Cr2(SO4)3 (R-3): calculated and measured properties

### Lattice constant a
| source | value | notes |
|---|---|---|
| PBEsol | 8.129 Å | calculated |
| PBE | 8.241 Å | calculated |
| LDA | 8.021 Å | calculated |
| PBE+U | 8.254 Å | calculated |
| HSE06 | 8.192 Å | calculated |
| BLYP | 8.344 Å | calculated |
| optB86b-vdW | 8.115 Å | calculated |
| r2SCAN | 8.135 Å | calculated |
| r2SCAN+rVV10 | 8.077 Å | calculated |
| MS2 | 8.131 Å | calculated |
| vdW-DF3-opt2 | 8.11 Å | calculated |
| revPBE | 8.336 Å | calculated |
| PBE0 | 8.189 Å | calculated |
| revTPSS | 8.194 Å | calculated |
| lab | 8.124 Å | diffraction |
| lab | 8.132 Å | hexagonal |

### Density
| source | value | notes |
|---|---|---|
| r2SCAN+U | 3.08 g/cm³ | calculated |
| r2SCAN | 3.09 g/cm³ | calculated |
| lab | 3.012 g/cm³ | powder |
| lab | 3.01 g/cm³ | 298 K |
| lab | 3 g/cm³ | - |
| lab | 3.1 g/cm³ | - |

### Volume
| source | value | notes |
|---|---|---|
| vdW-DF2 | 13.07 Å³/atom | calculated |
| HSE06 | 12.56 Å³/atom | calculated |
| r2SCAN+D4 | 12.23 Å³/atom | calculated |
| r2SCAN+U | 12.43 Å³/atom | calculated |
| vdW-DF3-opt2 | 12.32 Å³/atom | calculated |
| r2SCAN | 12.4 Å³/atom | calculated |
| PBEsol | 12.37 Å³/atom | calculated |
| PBE0 | 12.55 Å³/atom | calculated |
| r2SCANh | 12.36 Å³/atom | calculated |
| rVV10 | 12.57 Å³/atom | calculated |
| revTPSS | 12.66 Å³/atom | calculated |
| PBE | 12.85 Å³/atom | calculated |
| LDA | 11.88 Å³/atom | calculated |
| r2SCAN0 | 12.3 Å³/atom | calculated |
| lab | 12.30 Å³/atom | diffraction |